Computed values

Formula & Symmetry & System & Functional & Remark & Result & measured \\
\hline
AuIn2 & P4/nmm & - & vdW-DF-C09 & - & density of states N(E) averaged over approximately E_F ± 0.2 eV 0.362 states/eV per atom & - \\
Zn3NbTi2 & #123 & - & r2SCAN meta-GGA & - & density of states N(E) averaged over approximately E_F ± 0.2 eV 0.861 states/eV per atom; directionally averaged bare plasma frequency 4.549 eV; Drude plasma frequency for light polarized in the basal plane 5.042 eV; unscreened plasma frequency along c 3.354 eV; directionally averaged resistivity–mean free path product 10.05 10⁻¹⁶ Ω m²; basal-plane resistivity scaling figure of merit (ρ_0λ) 7.851 10⁻¹⁶ Ω m² & - \\
L21 InPd2Mn & - & - & HISS & - & atomic volume 16.5 Å³ per atom & - \\
AlLa3O & #221 & - & mBEEF & doubtful: it includes the strain energy of another functional's geometry & heat of formation -1.44 eV atom⁻¹ & - \\
Cu6AsN & #225 & - & AM05 & - & Δn (n_e − n_o) 0.000 & - \\
AlRu5W2 & #38 & - & r2SCAN meta-GGA & - & λ_ep 0.579; electronic MFP λ_e (T = 300 K) 2.887 nm & - \\
RuNb3 & #225 & at 15 gigapascals & OFR2 & - & density of states N(E) averaged over approximately E_F ± 0.2 eV 0.516 states/eV per atom; mean carrier speed at the Fermi energy 5.800 10⁵ m/s & - \\
InSbSeTe2 & #12 & - & PET-MAD-S 1.6+D3(BJ) (machine-learned potential) & - & atomic volume 29.9 Å³ per atom & - \\
cubic diamond (carbon) & - & +2.4% axial strain along [111] at fixed cross-section & r2SCAN meta-GGA & - & total energy per atom referenced to zero strain 11.57 meV/atom; σ_uniaxial (tensile > 0) 27.18 GPa & - \\
RuNi2Cu & P-6m2 & -2.25% uniaxial strain along [1-100] & OFR2 & - & density of states N(E) averaged over approximately E_F ± 0.2 eV 1.077 states/eV per atom; mean carrier speed at the Fermi energy 3.188 10⁵ m/s & - \\
AlPtSr2 & #38 & - & HSE06 hybrid DFT & - & heat of formation -0.64 eV atom⁻¹ & - \\
TiW2Si2C5 & #160 & uniaxially strained by +3% along [0001] & r²SCAN+rVV10 & - & density of states N(E) averaged over approximately E_F ± 0.2 eV 0.327 states/eV per atom; total energy per atom referenced to zero strain 11.52 meV/atom; σ_uniaxial (tensile > 0) 10.54 GPa & - \\
Mo2WTa3 & #123 & - & EAM (force field) & without LO-TO splitting & highest optical phonon frequency at Γ 210 cm-1 & - \\
Sr2MgMoO6 & Fm-3m & - & r²SCAN+D3(BJ) & - & highest Γ-point phonon frequency of the simulation cell 853.6 cm-1 & - \\
Zr2HfS2Se4 & #156 & - & rVV10 & - & heat of formation -1.43 eV atom⁻¹ & - \\
AlAuZr & #186 & - & r2SCAN meta-GGA & - & mass density 9.296 g/cm³; average nearest-neighbor distance 2.681 angstrom; length of lattice vector a 4.405 angstrom; lattice parameter c 6.701 angstrom; avg. NN distance at the Al site (10 neighbors) 2.889 angstrom & - \\
magnesium cyanamide (MgCN2) & #194 & uniaxially strained by -3.6% along [1-100] & r2SCAN meta-GGA & - & calculated VBM–CBM gap 3.90 eV & - \\
AgTi2 & #139 & uniaxially strained by -1% along [001] & HSE06 hybrid DFT & without LO-TO splitting & highest optical phonon frequency at Γ 312 cm-1 & - \\
PSeCl & #156 & using the AsSeCl cell parameters & PBEsol+D3 & without LO-TO splitting & highest optical phonon frequency at Γ 362 cm-1 & - \\
AuAgSr2O4 & #12 & - & DFT-LDA & - & SrAuO2–SrAgO2 mixing energy (C2/m endmembers as reference) 8.321 meV/atom & - \\
GaAg3Ba & #107 & - & r²SCAN+D3(BJ) & - & calculated VBM–CBM gap 0.00 eV & - \\
WV & Fd-3m & - & r2SCAN meta-GGA & - & atomic volume 14.6 Å³ per atom & - \\
RaBa3F8 & #221 & - & HSE06 hybrid DFT & - & atomic volume 20.4 Å³ per atom & - \\
4H-tin(IV) sulfide & - & sheared by +2.25% between the [1-100] and [0001] axes & DD-r²SCANH & - & calculated VBM–CBM gap 2.35 eV & unstrained SnS2 (4-layer polytype, P63mc): band gap 2.22 eV (optical absorption) \\